| crystal | symmetry | case | functional | average volume per atom [Å³/atom] | expt. |
|---|---|---|---|---|---|
| LiCaF₃ | #221 | - | r2SCAN | 10.1 | - |
| Ga2Al5As7 | C2 | +1.5% biaxial strain in the (100) plane | PBEsol | 23.4 | - |
| Mg₂Cd₄ZnS₇ | #166 | - | PBE | 19.3 | - |
| WRe₃O₁₂ | #25 | - | LDA | 11.8 | - |
| HfZrCN | P3m1 | +1.2% uniaxial strain along [1-100] | PBEsol | 12.1 | - |
| ordered W₀.₅Mo₀.₅O₃ | #11 | -3% uniaxial strain along [001] | MACE-MPA-0 (machine-learned potential) | 14.4 | - |
| PtAu | #187 | - | PBE | 16.9 | - |
| In₂BSb₃ | #44 | -1.2% uniaxial strain along [001] | PBE+D3(BJ) | 28.4 | - |
| MnFe₂Al | #139 | - | SevenNet-l3i5 (machine-learned potential) | 11.5 | - |
| ordered Sn₀.₅Si₀.₁₂₅Ge₀.₃₇₅ | #8 | +1.5% biaxial strain in the (001) plane | PET-OMAD-S (machine-learned potential) | 28.6 | - |
| PbSi₂ | #12 | +0.8% biaxial strain in the (001) plane | PET-OMat-S (machine-learned potential) | 26.6 | - |
| Bi₂TiAlO₆ | #123 | - | PBE+U | 11.9 | - |
| NaCl-type GaAs | - | - | LAK | 19.7 | GaAs (F-43m): volume = 22.59 Å³/atom (diffraction) |
| cubic K₂TeCl₆ | - | at 4 GPa | PET-OMat-S (machine-learned potential) | 25.7 | K2TeCl6 (Fm-3m) at ambient pressure: volume = 28.96 Å³/atom (diffraction) |
| Al2AsSb | R3m | - | PBE+D3(BJ) | 25.9 | - |
| ordered Sn₀.₁₂₅Si₀.₈₇₅C | #6 | +1.5% biaxial strain in the (001) plane | PBE | 11.5 | - |
| Co | Fm-3m | - | LDA | 10.0 | volume = 11.17 Å³/atom (diffraction) |
| In₃ScO₆ | #146 | - | SevenNet-0 (machine-learned potential) | 13.0 | - |
| rocksalt SiC | - | - | MACE-MPA-0 (machine-learned potential) | 8.5 | SiC (24-layer polytype, R3m): volume = 10.37 Å³/atom (diffraction) |
| Ba₂ZrTiO₆ | #123 | +2.4% uniaxial strain along [001] | rigid-ion Morse (force field) | 14.0 | - |
| KNbO3 | Amm2 | - | MACE-MPA-0 (machine-learned potential) | 13.7 | volume = 12.94 Å³/atom (diffraction) |
| Co₂Ni₂Al₃ | #166 | +2.4% biaxial strain in the (0001) plane | MEAM (force field) | 13.1 | - |
| thortveitite-type Mn2P2O7 | C2/m | - | LDA | 11.1 | volume = 11.45 Å³/atom (diffraction) |
| Sb₄N₃F₃ | #12 | - | LDA | 15.1 | - |
| PbCdSe₂ | #156 | at 2 GPa | LAK | 33.8 | - |
| ZrGeO₄ | #65 | - | rSCAN | 11.1 | ZrGeO4 (I41/a): volume = 10.41 Å³/atom (diffraction) |
| RuNiSi₄ | #166 | - | SevenNet-l3i5 (machine-learned potential) | 14.3 | - |
| CuNi₃ | #221 | at 2 GPa | EAM (force field) | 11.0 | - |
| ordered MnS₀.₅Te₀.₅ | #6 | +0.75% uniaxial strain along [100] | PBE | 25.4 | - |
| GeSi₂O₆ | #5 | +1% uniaxial strain along [001] | rigid-ion Morse (force field) | 13.9 | - |
| wurtzite ZnO | P63mc | at 8 GPa | rigid-ion Morse (force field) | 11.1 | ZnO (P63mc) at ambient pressure: volume = 11.90 Å³/atom (293 K, diffraction) |
| SnTe2 | Fd-3m | - | PBE | 33.8 | - |